We ran r2SCAN meta-GGA on Y$_2$InS (R-3m) and found that its density is 5.381 g/cm³, its mean distance to the nearest neighbour is 2.859 Å, its lattice constant a is 3.848 Å, its lattice constant c is 23.43 Å and its mean distance from the Y site to its 3 nearest neighbours is 2.749 Å.
When TaRhNi$_4$ (F-43m) ((001) plane strained biaxially by -0.75%) is calculated with r2SCAN meta-GGA, the density is 12.16 g/cm³, the mean distance to the nearest neighbour is 2.438 Å, the shortest distance from Rh to its first shell of neighbours is 2.713 Å, the longest distance from Rh to its first shell of neighbours is 2.844 Å and the strain normal to the (001) plane is 0.647 %.
When LaNbO4 (F-43m) is calculated with r2SCAN meta-GGA, the density is 2.286 g/cm³, the mean distance to the nearest neighbour is 1.917 Å, the lattice constant a is 9.508 Å and the mean distance from the La site to its 4 nearest neighbours is 2.271 Å. Measurements on LaNbO4 (monoclinic, C2/c) find a density of 5.906 g/cm³ (powder, X-ray density, XRD unit cell).
We ran r2SCAN meta-GGA on BaCd2Sb2 (Fmmm) and found that its density is 6.442 g/cm³, its mean distance to the nearest neighbour is 3.104 Å and its mean distance from Cd to its 8 nearest neighbours is 3.086 Å.
We ran r2SCAN meta-GGA on SrCu2Ge2 (I4/mmm) and found that its density is 6.489 g/cm³, its mean distance to the nearest neighbour is 2.627 Å, its lattice constant a is 4.250 Å, its lattice constant c is 10.20 Å and its mean distance from the Cu site to its 4 nearest neighbours is 2.466 Å. In the lab, it shows a = 4.28, c = 10.31 Å.
When Cs$_2$Na$_3$LiF$_6$ (C2) is calculated with r2SCAN meta-GGA, the density is 3.876 g/cm³, the mean distance to the nearest neighbour is 2.244 Å, the lattice constant a is 5.947 Å, the lattice constant b is 11.08 Å, the lattice constant c is 5.950 Å and the β of the conventional cell is 95.23 °.
We ran r2SCAN meta-GGA on Ti$_2$WB$_2$ (P4/mbm) and found that its density is 8.708 g/cm³, its mean distance to the nearest neighbour is 2.177 Å, its lattice constant a is 6.019 Å, its lattice constant c is 3.171 Å and its mean distance from the Ti site to its 6 nearest neighbours is 2.395 Å.
We ran r2SCAN meta-GGA on RuPt$_5$Al$_6$ (C2/m) and found that its density is 12.06 g/cm³, its mean distance to the nearest neighbour is 2.561 Å, its lattice constant a is 8.835 Å, its lattice constant b is 5.880 Å, its lattice constant c is 7.260 Å and its β of the conventional cell is 115.3 °.
We ran r2SCAN meta-GGA on RuPd (P4/nmm) and found that its density is 12.11 g/cm³, its mean distance to the nearest neighbour is 2.638 Å, its lattice constant a is 2.708 Å, its lattice constant c is 7.758 Å and its mean distance from the Pd site to its 12 nearest neighbours is 2.762 Å.
When RbNiAsF$_6$ (P3) is calculated with HSE06 hybrid DFT, the density is 3.483 g/cm³, the mean distance to the nearest neighbour is 2.001 Å, the lattice constant a is 5.578 Å, the lattice constant c is 5.893 Å and the mean distance from the As site to its 6 nearest neighbours is 2.071 Å.
When Sr$_2$AgO$_4$ (I4/mmm) is calculated with r2SCAN meta-GGA, the density is 5.689 g/cm³, the mean distance to the nearest neighbour is 2.136 Å, the lattice constant a is 4.047 Å, the lattice constant c is 12.37 Å and the mean distance from the Ag site to its 6 nearest neighbours is 2.025 Å.
We ran DFT (PBEsol) on Cr6O (P-31m) and found that its density is 7.346 g/cm³, its mean distance to the nearest neighbour is 1.916 Å, its lattice constant a is 4.521 Å, its lattice constant c is 4.189 Å and its mean distance from the Cr site to its first shell of neighbours is 1.916 Å.
When Mo$_2$WAl$_9$ (Fmmm) is calculated with r2SCAN meta-GGA, the density is 5.729 g/cm³, the mean distance to the nearest neighbour is 2.629 Å, the lattice constant a is 5.325 Å, the lattice constant b is 8.294 Å, the lattice constant c is 16.24 Å and the mean distance from the W site to its 12 nearest neighbours is 2.785 Å.
When Y$_2$SnAlC (P4/mmm) is calculated with r2SCAN meta-GGA, the density is 5.487 g/cm³, the mean distance to the nearest neighbour is 2.454 Å, the lattice constant a is 5.017 Å, the lattice constant c is 4.034 Å and the mean distance from the Sn site to its 22 nearest neighbours is 3.666 Å.
When CaPb$_2$I$_6$ (C2/m) is calculated with r²SCAN+rVV10, the density is 5.362 g/cm³, the mean distance to the nearest neighbour is 3.179 Å, the lattice constant a is 16.12 Å, the lattice constant b is 4.527 Å, the lattice constant c is 10.57 Å and the β of the conventional cell is 102.4 °.
We ran r2SCAN meta-GGA on ZnGa$_2$GeN$_4$ (Pmm2) and found that its density is 6.024 g/cm³, its mean distance to the nearest neighbour is 1.882 Å, its lattice constant a is 3.175 Å, its lattice constant b is 6.422 Å, its lattice constant c is 4.508 Å and its mean distance from the Ge site to its 4 nearest neighbours is 1.887 Å.